DFT results

Q: What does r2SCAN+U give for orthorhombic MnO$_{2}$ in Pnma?
A: The ρ is 4.63 g/cm3 and the signed distance to the hull of all other phases (positive above) is 30 meV atom⁻¹.
When MnO2 (pyrolusite, P42/mnm) is measured, the density is 5.234 g/cm³ (X-ray).

Task: estimate the r2SCAN+rVV10 result for InV2Cl6 in P2/m.
Answer: ρ 3.10 g/cm3, signed distance to the hull of all other phases (positive above) 61 meV atom⁻¹ and cohesive energy (E$_{coh}$) 3.82 eV per atom

Task: estimate the r²SCAN result for Ti4Ir7Ge6 in Im-3m.
Answer: ρ 12.71 g/cm3, signed distance to the hull of all other phases (positive above) 30 meV atom⁻¹, cohesive energy (E$_{coh}$) 6.05 eV per atom and density of states at the Fermi level 0.27 per eV per atom

Task: estimate the r2SCAN+rVV10 result for monoclinic InCs$_{2}$BTe$_{5}$ in Pc.
Answer: volume 40.4 A^3/atom

Q: What does band alignment (HSE06, as a correction to r2SCAN+rVV10) give for the (100) surface of LiBiTiO4 in P2/c (against: CdTe)?
A: The E$_{CBM}$ − E$_{CBM}$(CdTe) for the most stable facet in HSE06 is 2.49 eV, the E$_{v}$(CdTe) − E$_{v}$ (HSE06, lowest-energy facet) is -0.49 eV and the HSE06 limiting barrier height for carriers from CdTe is -0.49 eV.

Task: estimate the r2SCAN+rVV10 result for Sc5GeNb18S36 in P312.
Answer: area-averaged γ of the equilibrium crystal shape (ECS) 0.65 J/m^2, largest {hkl} Wulff area fraction 73 %, flatness of the crystal's equilibrium form 5.11, crystal elongation from the Wulff construction 1, sphericity of the equilibrium crystal shape 0.61 and formation energy of a 5-nanometer particle -1.398 eV per atom

Q: What does r²SCAN give for MoGaGe in Fdd2?
A: The modulus of rigidity (G) is 104 GPa and the tensile modulus is 259 GPa.

Task: estimate the HSEsol result for triclinic InCd$_{3}$Mg$_{5}$Se$_{9}$ in P1.
Answer: computed band-gap energy (incl. SOC) 0.85 eV, ρ 4.39 g/cm3 and signed distance to the hull of all other phases (positive above) 66 meV atom⁻¹

Q: What does r²SCAN give for orthorhombic Cd$_{2}$Na$_{3}$SbO$_{6}$ in Fddd?
A: The modulus of rigidity (G) is 52 GPa and the tensile modulus is 132 GPa.

Task: estimate the r²SCAN result for orthorhombic CoCaSi$_{2}$ in Pbcm.
Answer: modulus of rigidity (G) 67 GPa and tensile modulus 166 GPa

Task: estimate the r2SCAN+rVV10 result for AgBiS2 in Fd-3m.
Answer: computed band gap 1.04 eV
Experimentally, AgBiS2 (alloy, Fm-3m) has a band gap of 0.79 eV (photothermal deflection spectroscopy).

Task: estimate the r²SCAN result for Sc3CO2 in C2/c.
Answer: ρ 4.28 g/cm3, signed distance to the hull of all other phases (positive above) -32 meV atom⁻¹, cohesive energy (E$_{coh}$) 6.79 eV per atom and density of states at the Fermi level 0.22 per eV per atom